r2SCAN gives the CrCsS2 (11-20) surface (R-3m) (3.7 Å film) a highest spin magnetic moment among all atomic sites of 2.771 Bohr magnetons.
PBEsol gives the (100) surface of LuCrO3 (Pnma) (11.0 Å film) (remark: not the ground state) a highest spin magnetic moment among all atomic sites of 2.275 Bohr magnetons.
PW91 gives a sheet of SnGeCr2Te6 a highest spin magnetic moment among all atomic sites of 3.434 Bohr magnetons.
PBE gives an ultrathin sheet of NiCoBr4 (C2/m) (1 layer) a highest spin magnetic moment among all atomic sites of 2.457 Bohr magnetons.
PBE+U predicts that the (100) surface of CdMnTe2 (Pmn21) (6.9 Å film) (remark: not the ground state) has a highest spin magnetic moment among all atomic sites of 4.566 Bohr magnetons.
HSEsol gives Ru2PbSrO6 (I-42m) a highest spin magnetic moment among all atomic sites of 1.113 Bohr magnetons.
PBE gives TaTiO4 (I-4m2) a highest spin magnetic moment among all atomic sites of 0.644 Bohr magnetons.
LAK predicts that an ultrathin sheet of chromium phosphorus tetrasulfide has a highest spin magnetic moment among all atomic sites of 2.996 Bohr magnetons.
vdW-DF-cx gives a sheet of CdCl2-type CoCl2 (R-3m) (1 layer) a highest spin magnetic moment among all atomic sites of 2.459 Bohr magnetons.
LDA gives the (110) surface of VFeSb (F-43m) (6.1 Å film) a highest spin magnetic moment among all atomic sites of 0.000 Bohr magnetons.
PBEsol gives the neutral Va_O defect (site 6 of 8) in sodium trivanadate (P2_1/m) (48-atom cell) (remark: doubtful) a highest spin magnetic moment among all atomic sites of 0.615 Bohr magnetons.
PBE predicts that the (010) surface of MnFe2Co (Imm2) (4.0 Å film) has a highest spin magnetic moment among all atomic sites of 3.328 Bohr magnetons.
MS2 gives W2NiLi2O8 (P-1) a highest spin magnetic moment among all atomic sites of 1.692 Bohr magnetons. In the lab, it shows an ordered moment of 1.8 μB (triclinic, for Ni, 1.5 K, neutron powder diffraction).
LDA gives BiMnSbTe4 (R3m) a highest spin magnetic moment among all atomic sites of 4.548 Bohr magnetons.
PBEsol gives the neutral Vac_Hf defect in hafnium zirconate (I4_1/a) (24-atom cell) (remark: doubtful) a highest spin magnetic moment among all atomic sites of 0.600 Bohr magnetons.
r2SCAN predicts that a neutral Sc vacancy in ScBiAl2O6 (R3) (40-atom cell) has a highest spin magnetic moment among all atomic sites of 0.234 Bohr magnetons.
r2SCAN gives ferrous tantalate (P4_2/mnm) a highest spin magnetic moment among all atomic sites of 3.661 Bohr magnetons. In experiments on FeTa2O6 (P42/mnm), the ordered moment is 4.08 μB (for Fe).
vdW-DF-cx predicts that rhombohedral CrCl3 (R-3) has a highest spin magnetic moment among all atomic sites of 2.946 Bohr magnetons. In the lab, it shows an ordered moment of 2.86 μB (single crystal, for Cr, 5.5 K, single-crystal neutron diffraction).
PBEsol predicts that RhMnLiO4 (Imma) has a highest spin magnetic moment among all atomic sites of 2.744 Bohr magnetons.
MS2 predicts that NiMg3F8 (P2/m) has a highest spin magnetic moment among all atomic sites of 1.776 Bohr magnetons.
PBE+D4 gives the C_N defect in wurtzite aluminium nitride (P6_3mc) (under +0.75% of biaxial strain in the (0001) plane, 1 in 18) a highest spin magnetic moment among all atomic sites of 0.577 Bohr magnetons.
revPBE predicts that VS2O8 (R3) has a highest spin magnetic moment among all atomic sites of 1.302 Bohr magnetons.
PBEsol predicts that PrYH6 (P4/mmm) has a highest spin magnetic moment among all atomic sites of 2.027 Bohr magnetons.
PBE+U predicts that thortveitite-type dimanganese diphosphate has a highest spin magnetic moment among all atomic sites of 4.707 Bohr magnetons.
WC gives a sheet of VCrBr6 a highest spin magnetic moment among all atomic sites of 2.855 Bohr magnetons.
mBJ predicts that the Bi_Se defect in Zn2SeTe (R3m) (14.3% Bi) has a highest spin magnetic moment among all atomic sites of 0.304 Bohr magnetons.
PBEsol gives the N_O defect (site 1 of 4) in SnZnCdO4 (Pmc2_1) (12.5% N) a highest spin magnetic moment among all atomic sites of 0.714 Bohr magnetons.
PBE+D3(BJ) predicts that Si8O15N (C2) has a highest spin magnetic moment among all atomic sites of 0.912 Bohr magnetons.
r2SCAN gives the manganese(II) selenite (100) surface (Pnma) (12.0 Å film) (remark: not the ground state) a highest spin magnetic moment among all atomic sites of 4.572 Bohr magnetons.
r2SCAN predicts that the Ru_Co defect in CsCl-type cobalt monosilicide (1 in 16) has a highest spin magnetic moment among all atomic sites of 1.005 Bohr magnetons.
HSEsol gives CrCsAs2Te7 (C2) a highest spin magnetic moment among all atomic sites of 3.341 Bohr magnetons.
PBEsol gives the neutral Vac_Cl defect in BiSc2O4Cl (P4/mmm) (32-atom cell) a highest spin magnetic moment among all atomic sites of 0.170 Bohr magnetons.